V2CAs (P63/mmc): calculated and measured properties

### Density
| source | value | notes |
|---|---|---|
| r²SCAN | 6.66 g/cm³ | calculated |
| PBE | 6.58 g/cm³ | calculated |
| measured | 6.63 g/cm³ | theoretical density from lattice parameters |

### Debye temperature
| source | value | notes |
|---|---|---|
| LDA | 643 K | calculated |
| PBE | 601 K | calculated |
| PBEsol | 629 K | calculated |
| revPBE+D3 | 652 K | calculated |
| OFR2 | 628 K | calculated |
| HSE06 | 677 K | calculated |
| RPBE | 587 K | calculated |
| rVV10 | 583 K | calculated |
| BLYP | 569 K | calculated |
| r2SCAN+D3 | 650 K | calculated |
| HSEsol | 694 K | calculated |
| vdW-DF-cx | 625 K | calculated |
| PBE+U | 521 K | calculated |
| r²SCAN | 638 K | calculated |
| measured | 444 K | 211 MAX phase, calorimetric |

### Lattice constant a
| source | value | notes |
|---|---|---|
| HSE06 | 3.083 Å | calculated |
| rVV10 | 3.137 Å | calculated |
| r2SCAN+rVV10 | 3.103 Å | calculated |
| vdW-DF-cx | 3.081 Å | calculated |
| PBE | 3.107 Å | calculated |
| BLYP | 3.17 Å | calculated |
| optB86b-vdW | 3.095 Å | calculated |
| PBE0 | 3.081 Å | calculated |
| r²SCAN | 3.111 Å | calculated |
| PBEsol | 3.07 Å | calculated |
| LDA | 3.049 Å | calculated |
| revTPSS | 3.082 Å | calculated |
| HSEsol | 3.061 Å | calculated |
| r2SCAN+D3 | 3.092 Å | calculated |
| measured | 3.11 Å | MAX phase |
| measured | 3.113 Å | powder, X-ray diffraction |